Simulation summary

InGa2AlAs3N (Cm, monoclinic) by DFT (LDA) (remark: doubtful: it includes the strain energy of another functional's geometry) => formation energy -0.32 eV per atom
cubic ruthenium diselenide, (001) face, 11.9 Å film by DFT-PBEsol => surface energy 1.19 J/m²
NiCu5 (Cmmm, orthorhombic) by optB88-vdW => calculated band gap 0.00 eV
ScAlO3 (R3c) by DFT-PBE => static dielectric constant 16.2
ordered Sn0.5Ge0.5O2 (P21/c, monoclinic), (010) face, 9.9 Å film by PBE0@PBE => calculated smallest direct gap 3.165 eV
boron nitride (P-6m2, hexagonal), atomically thin sheet, 1 layer by DFT (LDA) => calculated band gap 4.54 eV [expt.: BN (P-6m2): optical gap 5.83 eV (film, 1 layer, UV-vis absorption)]
CoPtGe2 (Pmn21), (100) surface, 3.6 Å film by revPBE (remark: doubtful: it includes the strain energy of another functional's geometry) => surface energy 0.93 J/m²
MgO (Fm-3m), Al substituting for Mg, 1 in 27 by DFT-r2SCAN => lattice constant a 4.210 Å, mean distance from the doped site to its 6 nearest neighbours 1.983 Å, change in volume per atom 1.099 %
Ge2Si2N4SO (Cm) by MACE-MPA-0 (machine-learned potential) => volume 13.6 Å³ per atom
LiGaSe2 (I-42d), (110) surface, 6.2 Å film by vdW-DF2 => ionization potential 5.93 eV
Pb3SeTe2 (I4/mmm), (110) surface, 12.7 Å film by LAK (remark: doubtful: it includes the strain energy of another functional's geometry) => surface energy 0.13 J/m²
ordered Ta0.5Nb0.5N (P-6m2, hexagonal), (11-20) face, 5.9 Å film by DFT-PBE => density of states within about 0.2 eV of the Fermi level 0.613 states/eV per atom
MgCd2ZnS4 (P3m1, trigonal), (11-20) face, 6.0 Å film by DFT-PBEsol => surface energy 0.46 J/m²
Ba2Ta2O7 (Imma, orthorhombic) by DFT-PBE => lattice constant a 7.696 Å, lattice constant b 10.78 Å, lattice constant c 8.025 Å
CSi3 (R3m, rhombohedral), neutral silicon vacancy defect (next to 4 Si), 28-atom cell, Si-rich by optB86b-vdW (remark: doubtful: it includes the strain energy of another functional's geometry) => formation energy -1.76 eV
Sn6C5Ge (P3m1, trigonal), gallium atom occupying a tin lattice site (site 2 of 6), 1 in 18 by PET-OMat-S (machine-learned potential) => substitution energy -1.22 eV
TaNbAsP (Imm2, orthorhombic), (010) face, 6.8 Å film by DFT-PBEsol => mean distance to the nearest neighbour 2.499 Å, distance between the film's outermost nuclei 5.577 Å, shortest distance between two atoms 2.466 Å
InGaAlP3 (Cm, monoclinic), (010) face, 6.0 Å film by PET-MAD-S 1.6 (machine-learned potential) => surface energy 0.90 J/m²
MoSiC2 (P3m1, trigonal), nitrogen atom occupying a carbon lattice site (site 4 of 6), 1 in 24 by DFT-PBEsol => density of states within about 0.4 eV of the Fermi level 0.491 states/eV per atom
zirconium disilicide (Fddd, orthorhombic), (110) face, 4.4 Å film by DFT-PBEsol => calculated band gap 0.00 eV [expt.: bulk ZrSi2 (Cmcm): band gap 0 eV (metallic, no gap)]
AuIn4 (C2/m), (100) surface, 6.1 Å film by DFT-PBEsol => mean distance to the nearest neighbour 2.821 Å, distance between the film's outermost nuclei 4.851 Å, shortest distance between two atoms 2.726 Å
orthorhombic tungsten semicarbide, (001) face, 5.2 Å film by PET-OMAD-S (machine-learned potential) => surface energy 3.42 J/m²
Pt3S2Se4 (P3m1, trigonal) by r²SCAN+D3(BJ) => lattice constant a 3.670 Å, lattice constant c 15.53 Å
Bi2Te3 (R-3m), sheet, 2 layers by DFT (LDA) => ionization potential 5.23 eV [expt.: Bi2Te3 (R-3m): ionisation energy 5.3 eV (photoemission threshold)]